Computed values

2H-tungsten diselenide, at 2 GPa by PBE+D3(BJ) (remark: without LO-TO splitting) -> maximum zone-center phonon frequency (no LO-TO splitting) 310 cm⁻¹ [experimental value: WSe2 (P63/mmc) at ambient pressure: highest zone-centre phonon = 310 cm⁻¹ (resonant Raman scattering)]
4H-Ge (space group P63/mmc), +3% biaxial strain in the (10-10) plane by PET-MAD-S 1.6 (machine-learned potential) (remark: without LO-TO splitting) -> maximum zone-center phonon frequency (no LO-TO splitting) 278 cm⁻¹ [experimental value: unstrained Ge (diamond, Fd-3m): highest zone-centre phonon = 300.6 cm⁻¹ (Raman)]